| crystal | symmetry | system | functional | remark | result | measured |
|---|---|---|---|---|---|---|
| NiPtFe2 | #47 | -0.8% equibiaxial strain in (010) | PBEsol | - | D(E) averaged from about 0.2 eV below to about 0.2 eV above E_F 0.636 states/eV per atom; avg. Fermi velocity v_F 3.993 10⁵ m/s; spin polarization P close to the Fermi level -37.29 %; highest spin magnetic moment among all atomic sites 2.657 μB; elastic strain energy 1.633 meV atom⁻¹; average in-plane stress (tensile positive) -2.781 GPa | - |
| fluorite-type NiSi2 | - | uniaxial strain ε = +2.4% along [001] | PBE | - | lowest zone-center optical phonon frequency (negative if imaginary) 294.2 1/cm | - |
| TiLa2MgO6 | #14 | uniaxial strain ε = +2% along [100] | PBE | - | lattice constant a 5.689 Å; b 5.616 Å; c 9.698 Å; density ρ 5.894 g/cm3; ⟨d_NN⟩ 2.078 Å; distance from oxygen to the closest atom in its first coordination shell 1.973 Å | TiLa2MgO6 (P21/c): a = 5.564 Å (powder XRD, on the paper's own axes) |
| RhRu3 | #187 | -1.5% (0001) biaxial strain, out-of-plane dimension fixed | WC | - | D(E) averaged from about 0.2 eV below to about 0.2 eV above E_F 0.864 states/eV per atom; avg. Fermi velocity v_F 5.388 10⁵ m/s | - |
| BiYCaBaO6 | #216 | in the BaCaYSbO6 lattice | vdW-DF | - | theoretical bandgap 2.6 eV | - |
| FeMnMo2 | #123 | - | vdW-DF-C09 | - | net magnetic moment μ 0.5 Bohr magnetons per atom | - |
| CuAl | #166 | uniaxial strain ε = +1.5% along [0001] | EAM (force field) | - | average volume per atom 13 Å3/atom | unstrained CuAl (C2/m): volume = 14.03 Å³/atom (diffraction) |
| WSeS | #8 | -1% equibiaxial strain in (001) | PBE+D3(BJ) | - | average volume per atom 18 Å3/atom | - |
| ordered ZnS0.5Se0.5 | #156 | uniaxial strain ε = +0.75% along [11-20] | PBE+D3(BJ) | - | theoretical smallest direct gap 1.361 eV | - |
| L12 MnNi3 | Pm-3m | - | MACE-MPA-0 (machine-learned potential) | - | average volume per atom 11 Å3/atom | volume = 11.60 Å³/atom (diffraction) |
| LiBr | #194 | -1% equibiaxial strain in (10-10) | PBE | - | lowest zone-center optical phonon frequency (negative if imaginary) 72.35 1/cm; mean clamped-ion dielectric constant 3.463 | unstrained LiBr (phase not stated): electronic permittivity = 3.17 (4 K) |
| Ni3TaGeSi3 | #6 | - | revTPSS | - | average volume per atom 13 Å3/atom | - |
| Al2Li3 | #166 | +1% equibiaxial strain in (0001) | SCAN | - | D(E) averaged from about 0.2 eV below to about 0.2 eV above E_F 0.189 states/eV per atom | - |
| pretulite (ScPO4) | - | +1% equibiaxial strain in (001) | MACE-MPA-0 (machine-learned potential) | - | average volume per atom 11 Å3/atom | unstrained ScPO4 (I41/amd): volume = 10.43 Å³/atom (diffraction) |
| CdCl2 | #166 | [0001], [1-100] shear strain component = +1.5% | MACE-MPA-0+D3(BJ) (machine-learned potential) | - | lowest zone-center optical phonon frequency (negative if imaginary) 119.1 1/cm | - |
| Ta5As6 | #193 | - | PET-OMAD-S (machine-learned potential) | without LO-TO splitting | highest optical phonon frequency at Γ 268 1/cm | - |
| WC-type TaAs | - | -3% equibiaxial strain in (0001) | rSCAN | - | theoretical bandgap 0.0 eV | - |
| Mn3WNa2O8 | #15 | - | PBE+U | - | average volume per atom 13 Å3/atom | - |
| FeLaO3 | #221 | at 3 gigapascals | SCAN | - | D(E) averaged from about 0.2 eV below to about 0.2 eV above E_F 0.326 states/eV per atom; spin polarization P close to the Fermi level -44.73 %; highest spin magnetic moment among all atomic sites 3.268 μB | FeLaO3 (Pnma) at ambient pressure: ordered moment = 4.6 μB (for Fe) |
| Hf2W2NbN5 | Cm | - | r2SCAN | doubtful: it includes the strain energy of another functional's geometry | E_f -1.0 eV atom⁻¹ | - |
| B1 BaS | - | - | rSCAN | without LO-TO splitting | highest optical phonon frequency at Γ 148 1/cm | highest zone-centre phonon = 150 cm⁻¹ (infrared reflection TO mode) |
| MoNb2N3 | #71 | - | MACE-MPA-0 (machine-learned potential) | - | E_f -0.7 eV atom⁻¹ | - |
| Sn2LaNaS6 | #123 | - | PET-OMat-S (machine-learned potential) | - | bulk elastic modulus 53 GPa | - |
| Cd2Mg2Se3Te | #8 | - | PBE | - | effective mass of electrons 0.13 m_e | - |